- barium silver germanide BaAgGe<sub>3</sub> [I4mm, No. 107]: r²SCAN average volume per atom 23.1 A^3/atom
- RbAcZr2O6 [Pmn21]: r²SCAN average volume per atom 14.5 A^3/atom
- Pr2CoScO6 [P21/c]: r²SCAN average volume per atom 11.9 A^3/atom
- rubidium gallium selenide Rb<sub>2</sub>Ga<sub>12</sub>Se<sub>13</sub> [Amm2, No. 38]: r2SCAN+rVV10 average volume per atom 26.4 A^3/atom
- SmCo2Be2 [I4/mmm]: r²SCAN average volume per atom 13.5 A^3/atom
- NaNbS2 [P63/mmc]: r²SCAN average volume per atom 17.8 A^3/atom; vs experiment: volume = 17.81 Å³/atom (diffraction)
- CaLa2S4 [I-42d]: r2SCAN+rVV10 average volume per atom 23.2 A^3/atom
- strontium yttrium arsenide Sr<sub>2</sub>Y<sub>5</sub>As<sub>5</sub> [I4/mmm, No. 139]: r2SCAN+rVV10 average volume per atom 29.4 A^3/atom
- LiMg2Ir [Fm-3m]: r²SCAN average volume per atom 15.7 A^3/atom
- CsHg3As2 [P-3m1]: r²SCAN average volume per atom 31.8 A^3/atom
- GeAsSe [C2/m, No. 12]: r2SCAN+rVV10 average volume per atom 28.2 A^3/atom; vs experiment: GeAsSe (Pnna): volume = 24.94 Å³/atom (diffraction)
- intermetallic NaBaAu<sub>4</sub> [P6/mmm, No. 191]: r²SCAN average volume per atom 24.5 A^3/atom
- bismuth protactinium oxide BiPaO<sub>4</sub> [P4/mmm, No. 123]: r²SCAN average volume per atom 13.7 A^3/atom
- K2PtCl6-type Rb<sub>2</sub>TeCl<sub>6</sub>: rev-vdW-DF2 average volume per atom 29.4 A^3/atom; vs experiment: volume = 29.66 Å³/atom (diffraction)
- CeCl2F6 [Cm]: r²SCAN average volume per atom 17.1 A^3/atom
- CsRb<sub>2</sub>I<sub>6</sub>Br [Cm, No. 8]: r2SCAN+rVV10 average volume per atom 43.9 A^3/atom
- barium iridium silicide BaIrSi [P2<sub>1</sub>3, No. 198]: r²SCAN average volume per atom 24.4 A^3/atom
- calcium rhodium germanide Ca<sub>3</sub>Rh<sub>2</sub>Ge<sub>3</sub> [Cmcm, No. 63]: r²SCAN average volume per atom 20.8 A^3/atom
- silver oxide AgO [C2, No. 5]: r²SCAN average volume per atom 13.3 A^3/atom; vs experiment: AgO (C2/c): volume = 13.33 Å³/atom (diffraction)
- TlCrSn2Se6 [C2/m]: r2SCAN+rVV10 average volume per atom 28.8 A^3/atom
- lithium nickel fluoride Li<sub>2</sub>NiF<sub>4</sub> [I4/mmm, No. 139]: r2SCAN+U average volume per atom 9.7 A^3/atom
- lithium zinc phosphide LiZnP [P6<sub>3</sub>mc, No. 186]: r2SCAN+rVV10 average volume per atom 14.8 A^3/atom; vs experiment: LiZnP (F-43m): volume = 16.08 Å³/atom (diffraction)
- anti-Ruddlesden–Popper Ba<sub>4</sub>As<sub>2</sub>O: r2SCAN+rVV10 average volume per atom 32.5 A^3/atom
- BaCa2Au4 [Immm]: r²SCAN average volume per atom 26.6 A^3/atom
- intermetallic Hf<sub>3</sub>Tc<sub>2</sub>Zn [P-3m1, No. 164]: r²SCAN average volume per atom 17.4 A^3/atom
- lead bismuth sulfide PbBi<sub>2</sub>S<sub>4</sub> [R-3m, No. 166]: r²SCAN average volume per atom 27.1 A^3/atom; vs experiment: PbBi2S4 (Pnma): volume = 25.19 Å³/atom (diffraction)
- tungsten manganese carbide W<sub>3</sub>Mn<sub>3</sub>C [P4/mmm, No. 123]: r²SCAN average volume per atom 12.9 A^3/atom
- sodium tantalum selenide NaTaSe<sub>2</sub> [P6<sub>3</sub>/mmc, No. 194]: r2SCAN+rVV10 average volume per atom 19.9 A^3/atom
- Sr(N<sub>3</sub>)<sub>2</sub> [Fddd, No. 70]: r²SCAN average volume per atom 14.9 A^3/atom
- SnZnK7Rb [Ama2]: r²SCAN average volume per atom 60.3 A^3/atom
- AgC<sub>2</sub>N<sub>3</sub> [Cmcm, No. 63]: optB86b-vdW average volume per atom 14.1 A^3/atom; vs experiment: AgC2N3 (Pnma): volume = 14.53 Å³/atom (diffraction)
- Th<sub>2</sub>COF<sub>2</sub> [P-4m2, No. 115]: HSE06 average volume per atom 16.2 A^3/atom